AlB2-type TiB2 (space group No. 191) by DFT-PBEsol → DOS near EF (about ±0.2 eV) 0.125 states/eV per atom, VRH shear modulus G 269.6 GPa, Young's modulus E in the Hill approximation 604.3 GPa, elastic tensor component C11 676.0 GPa, elastic tensor component C12 71.20 GPa, elastic tensor component C13 110.8 GPa [measured: shear modulus 249 GPa (ceramic), Young's modulus 529 GPa (ceramic), C11 690 GPa (single crystal), C12 48.98 GPa (single crystal, 300 K), C13 98.4 GPa (single crystal, 300 K, rectangular parallelepiped resonance)]
PdMoSe4 (space group P2/m) by r2SCAN+rVV10 → DOS near EF (about ±0.2 eV) 0.611 states/eV per atom
TiPdSi2 (space group No. 11), (100) biaxial strain, ε∥ = +2.4%, ε⊥ = 0 by DFT (LDA) → DOS near EF (about ±0.2 eV) 0.344 states/eV per atom, E_strain 16.39 meV atom⁻¹, ⟨σ∥⟩ (tension positive) 7.163 GPa
HfBiCl, 2D slab, biaxial in-plane strain ε = +3% by DFT-PBE → DOS near EF (about ±0.2 eV) 0.607 states/eV per atom, mean in-plane 2D stress (positive = tensile) 2.590 N/m
Ti3MoIrCu5 (space group No. 38), at a pressure of 8 GPa by DFT (LDA) → DOS near EF (about ±0.2 eV) 0.729 states/eV per atom
AgGeF6 (space group No. 2) by PW91 → DOS near EF (about ±0.2 eV) 0.625 states/eV per atom
RuPb2TaO6 (space group No. 225), under biaxial strain of -2% in the (111) plane by DFT-PBE → DOS near EF (about ±0.2 eV) 0.329 states/eV per atom, degree of spin polarisation around EF -80.41 %, largest single-site spin moment (m_max) 0.757 μB, E_strain 7.175 meV atom⁻¹, ⟨σ∥⟩ (tension positive) -4.348 GPa
KSbCrO3 (space group No. 44) by DFT-PBE → DOS near EF (about ±0.2 eV) 0.289 states/eV per atom, degree of spin polarisation around EF 9.91 %, largest single-site spin moment (m_max) 3.048 μB
FeNiB2 (space group No. 74), under biaxial strain of +1.5% in the (001) plane by DFT (LDA) → DOS near EF (about ±0.2 eV) 0.507 states/eV per atom, degree of spin polarisation around EF -36.87 %, largest single-site spin moment (m_max) 0.696 μB
TaInSe2 (space group No. 187), shear strain of +3% between the [0001] and [1-100] directions by DFT-PBE → DOS near EF (about ±0.2 eV) 0.456 states/eV per atom, mean Fermi velocity ⟨vF⟩ 4.477 10⁵ m/s, E_strain 0.273 meV atom⁻¹, shear component of the stress tensor 0.103 GPa
B2 AlPd (space group No. 221), -0.8% [110] uniaxial strain by DFT-PBE → DOS near EF (about ±0.2 eV) 0.325 states/eV per atom, E_strain 0.304 meV atom⁻¹, axial stress under uniaxial loading (tensile positive) -0.988 GPa
C15 ScAl2 (space group Fd-3m), +1.5% biaxial strain in the (001) plane by DFT-PBEsol → DOS near EF (about ±0.2 eV) 0.622 states/eV per atom, E_strain 5.375 meV atom⁻¹, ⟨σ∥⟩ (tension positive) 3.111 GPa
Heusler AuAgZn2 by PBE+SOC → DOS near EF (about ±0.2 eV) 0.233 states/eV per atom, mean Fermi velocity ⟨vF⟩ 14.00 10⁵ m/s
SiSI2 (space group C2/m), +3% uniaxial strain along [010] by rVV10 → DOS near EF (about ±0.2 eV) 0.497 states/eV per atom, E_strain 4.665 meV atom⁻¹, axial stress under uniaxial loading (tensile positive) 1.412 GPa
SmS (space group No. 225) by r2SCAN+rVV10 → DOS near EF (about ±0.2 eV) 1.050 states/eV per atom, mean Fermi velocity ⟨vF⟩ 1.645 10⁵ m/s, degree of spin polarisation around EF 82.69 %, largest single-site spin moment (m_max) 5.388 μB
ordered Nb0.5Ta0.5VSi2 (space group No. 47), at a pressure of 8 GPa by DFT-PBEsol → DOS near EF (about ±0.2 eV) 0.580 states/eV per atom